First-principles data

Compound, Space group, Case, Theory, Remark, Result, expt.
rhombohedral Bi7Pt4Sb, No. 146, "+5.4% shear, axes [1-100] and [11-20]", PW91, -, density of states within about 0.4 eV of the Fermi energy 0.394 states/eV per atom, -
Nb2As3, C2/m, -, SevenNet-l3i5 (machine-learned potential), -, volume per atom 19.2 Å3/atom, -
hexagonal TiLi8O6, No. 185, -, rigid-ion Morse (force field), -, Hill shear modulus 37.62 GPa; VRH-averaged elastic modulus E 100.6 GPa; elastic constant C11 145.0 GPa; elastic constant C12 82.94 GPa; elastic constant C13 75.35 GPa; elastic constant C33 173.2 GPa, -
tetragonal tungsten digermanide, No. 139, "+3% shear, axes [100] and [001]", PET-MAD-S 1.6 (machine-learned potential), -, E_strained − E_unstrained 5.861 meV/atom; shear stress component 4.209 GPa, -
orthorhombic ZnIn2Pd, No. 25, -, PBE, -, density of states within about 0.2 eV of the Fermi energy 0.303 states/eV per atom; avg. Fermi velocity vF 8.734 10⁵ m/s, -
orthorhombic MoW2O9, No. 65, "ε_[010] = -0.75%, uniaxial", PBEsol, -, longest W–neighbour distance in the first coordination sphere 1.910 Å; average strain perpendicular to the loading direction 0.105 %, -
tetragonal BiCuAu, No. 129, -, PBE, -, computed band gap 0.00 eV, -
trigonal Ge3C, No. 156, -, MACE-MPA-0 (machine-learned potential), -, volume per atom 17.2 Å3/atom, -
tetragonal In4P2AsSb, No. 115, "+1.5% equibiaxial strain in (001), other strain components zero", PBEsol, without LO-TO splitting, maximum zone-center phonon frequency (no LO-TO splitting) 290 cm^-1, -
tetragonal palladium(II) sulfide, No. 131, -, PET-OMat-S (machine-learned potential), -, volume per atom 19.3 Å3/atom, PdS (P42/m): volume 17.07 Å³/atom (diffraction)
orthorhombic zirconium titanate, No. 65, "ε_[100] = +2%, uniaxial", rigid-ion Morse (force field), -, E_strained − E_unstrained 4.491 meV/atom; tension-positive uniaxial stress 6.102 GPa, -
TiNbC2, P4/mmm, +4.5% biaxial strain in the (001) plane, optB88-vdW, -, density of states within about 0.2 eV of the Fermi energy 0.356 states/eV per atom; avg. Fermi velocity vF 5.993 10⁵ m/s, -